Simulation summary

GaAl2BSb4 in R3m by PET-OMat-S (machine-learned potential) (remark: without LO-TO splitting) → ω_max(Γ) 531 cm-1
Cd₂BeSeTe₂ in Imm2, no. 44 by r²SCAN (remark: without LO-TO splitting) → ω_max(Γ) 434 cm-1
IrRh₂Pt in I4/mmm, no. 139 by GGA-PBEsol (remark: without LO-TO splitting) → ω_max(Γ) 225 cm-1
VCo₃S₄ in P4̄3m, no. 215 by BEEF-vdW (remark: without LO-TO splitting) → ω_max(Γ) 455 cm-1
Zn₂Si in Fm3̄m, no. 225, (001)-plane biaxial strain: +2%, cell clamped out of plane by PET-MAD-S 1.6 (machine-learned potential) (remark: without LO-TO splitting) → ω_max(Γ) 187 cm-1
Sn₂AsS in R3̄m, no. 166, -3.6% [112̄0] uniaxial strain, lateral dimensions fixed by PET-OMat-S (machine-learned potential) (remark: without LO-TO splitting) → ω_max(Γ) 169 cm-1
TiAl₂Si in I4/mmm, no. 139 by SevenNet-l3i5 (machine-learned potential) (remark: without LO-TO splitting) → ω_max(Γ) 345 cm-1
ZnGa₂SiAs₄ in I4̄2m, no. 121, biaxial ε∥ = +2%, (100) plane by HSE06 (remark: without LO-TO splitting) → ω_max(Γ) 383 cm-1
Co₄HfNbSi₄ in Cmmm, no. 65, uniaxial strain ∥ [100]: +1.6% by r²SCAN (remark: without LO-TO splitting) → ω_max(Γ) 545 cm-1
Ti₃Au in P4/mmm, no. 123 by HSE06 (remark: without LO-TO splitting) → ω_max(Γ) 264 cm-1
KNaOsO₄ in I4̄, no. 82 by WC (remark: without LO-TO splitting) → ω_max(Γ) 885 cm-1
Pt2SeS in Fmmm, -1.5% uniaxial strain along [100] by r²SCAN (remark: without LO-TO splitting) → ω_max(Γ) 397 cm-1
Hg₄CdS₅ in R3m, no. 160 by Stillinger-Weber (force field) (remark: without LO-TO splitting) → ω_max(Γ) 368 cm-1
Pd₂In₃ in P3̄m1, no. 164, uniaxial strain ∥ [112̄0]: -1% by HISS (remark: doubtful: differences from other cells or methods may come from unequal k-meshes, smearings or other settings; without LO-TO splitting) → ω_max(Γ) 189 cm-1
Na2CaPbBr6 in R3 by vdW-DF (remark: without LO-TO splitting) → ω_max(Γ) 174 cm-1
Ba₂IrNiO₆ in Fm3̄m, no. 225, biaxial ε∥ = +1%, (001) plane by r²SCAN (remark: without LO-TO splitting) → ω_max(Γ) 701 cm-1
HfFe₅ in F4̄3m, no. 216, external pressure of 5 GPa by CHGNet 0.3.0 (machine-learned potential) (remark: without LO-TO splitting) → ω_max(Γ) 287 cm-1
WC-type ZrS by HSE06 (remark: without LO-TO splitting) → ω_max(Γ) 334 cm-1
TiPtAl in P6₃/mmc, no. 194, uniaxial strain ∥ [112̄0]: +2.4% by EAM (force field) (remark: without LO-TO splitting) → ω_max(Γ) 313 cm-1
SiSe₂ in Ibam, no. 72, external pressure of 4 GPa by LDA (remark: without LO-TO splitting) → ω_max(Γ) 509 cm-1; vs experiment: SiSe2 (bulk chain structure of edge-sharing tetrahedra, Ibam) at ambient pressure: highest zone-centre phonon 515 cm⁻¹ (Raman)
Sn₂SSeTe₂ in Pm, no. 6 by r2SCAN+D3(BJ) (remark: without LO-TO splitting) → ω_max(Γ) 268 cm-1
Te₂Se in P6₃mc, no. 186, uniaxial strain ∥ [11̄00]: +3% by rVV10 (remark: without LO-TO splitting) → ω_max(Γ) 174 cm-1
Ga₃AlPAs₃ in R3m, no. 160, external pressure of 2 GPa by GGA-PBEsol (remark: without LO-TO splitting) → ω_max(Γ) 387 cm-1
GaAl₅P₆ in P3m1, no. 156 by r²SCAN (remark: without LO-TO splitting) → ω_max(Γ) 487 cm-1